Computed values

When CdHgSeTe (space group P3m1) is calculated with LDA, the elastic constant C44 is 10.06 GPa, the Poisson's ratio (Hill average) is 0.396, the longitudinal speed of sound in a polycrystal is 3.171 km/s, the transverse speed of sound in a polycrystal is 1.316 km/s and the elastic Debye temperature is 141.6 K. We ran PET-OMAD-S (machine-learned potential) on Al5NbTaTi (space group P4/mmm, tetragonal) and found that its elastic constant C44 is 89.10 GPa and its Poisson's ratio (Hill average) is 0.255. We ran PBEsol on zinc-blende indium phosphide (space group F-43m, cubic) and found that its elastic constant C44 is 43.29 GPa, its Poisson's ratio (Hill average) is 0.293, its Vickers hardness (empirical estimate) is 4.873 GPa, its longitudinal speed of sound in a polycrystal is 4.801 km/s, its transverse speed of sound in a polycrystal is 2.599 km/s and its elastic Debye temperature is 294.0 K. When it is measured, the C44 is 46 GPa, the Poisson's ratio is 0.369 (zincblende, 300 K, stress and strain within {111} plane; derived from measured elastic constants, ultrasonic wave velocity), the microindentation hardness is 4.1 GPa, the longitudinal speed of sound is 5.13 km/s (zincblende, 300 K), the transverse speed of sound is 3.1 km/s and the Debye temperature is 425 K. When graphite (C) (space group P63/mmc) is calculated with rev-vdW-DF2, the elastic constant C44 is 5.58 GPa and the Poisson's ratio (Hill average) is 0.204. Experiment gives C (P63/mmc) a C44 of 4.5 GPa (graphite) and a Poisson's ratio of 0.31 (graphite, polycrystal, 298 K, isotropic graphite, extrapolated to zero porosity). When Hf2TaC3 (space group P-3m1) is calculated with PET-OMAD-S (machine-learned potential), the elastic constant C44 is 207.5 GPa, the Poisson's ratio (Hill average) is 0.223, the longitudinal speed of sound in a polycrystal is 5.995 km/s, the transverse speed of sound in a polycrystal is 3.580 km/s and the elastic Debye temperature is 519.1 K. We ran EAM (force field) on PtAl4 (space group I4/mmm) and found that its elastic constant C44 is 44.51 GPa, its Poisson's ratio (Hill average) is 0.330, its longitudinal speed of sound in a polycrystal is 4.953 km/s, its transverse speed of sound in a polycrystal is 2.495 km/s and its elastic Debye temperature is 332.1 K. When In2BP3 (space group I-4m2) is calculated with PET-OMat-S (machine-learned potential), the elastic constant C44 is 45.29 GPa, the Poisson's ratio (Hill average) is 0.292, the Vickers hardness (empirical estimate) is 5.751 GPa, the longitudinal speed of sound in a polycrystal is 5.395 km/s, the transverse speed of sound in a polycrystal is 2.922 km/s and the elastic Debye temperature is 353.7 K. When CdZn2SeTe2 (space group I-4m2) is calculated with PET-OMat-S+D3(BJ) (machine-learned potential), the elastic constant C44 is 31.16 GPa, the Poisson's ratio (Hill average) is 0.307, the longitudinal speed of sound in a polycrystal is 3.708 km/s, the transverse speed of sound in a polycrystal is 1.958 km/s and the elastic Debye temperature is 214.0 K. We ran PET-OMAD-S (machine-learned potential) on calcite-type InBO3 (space group R-3c) and found that its elastic constant C44 is 67.19 GPa, its Poisson's ratio (Hill average) is 0.301, its longitudinal speed of sound in a polycrystal is 6.881 km/s, its transverse speed of sound in a polycrystal is 3.673 km/s and its elastic Debye temperature is 557.7 K. We ran PET-OMAD-S (machine-learned potential) on LiInO2 (space group I41/amd) and found that its elastic constant C44 is 74.20 GPa, its Poisson's ratio (Hill average) is 0.260, its longitudinal speed of sound in a polycrystal is 5.873 km/s, its transverse speed of sound in a polycrystal is 3.343 km/s and its elastic Debye temperature is 498.3 K. We ran PET-OMat-S (machine-learned potential) on CuNiAl3 (space group P3m1) and found that its elastic constant C44 is 72.93 GPa, its Poisson's ratio (Hill average) is 0.231, its longitudinal speed of sound in a polycrystal is 6.883 km/s, its transverse speed of sound in a polycrystal is 4.071 km/s and its elastic Debye temperature is 553.8 K. We ran PET-OMAD-S (machine-learned potential) on TaP (tantalum phosphide) (space group I41md, tetragonal) (8 GPa) and found that its elastic constant C44 is 114.6 GPa, its Poisson's ratio (Hill average) is 0.285, its longitudinal speed of sound in a polycrystal is 5.776 km/s, its transverse speed of sound in a polycrystal is 3.165 km/s and its elastic Debye temperature is 427.1 K.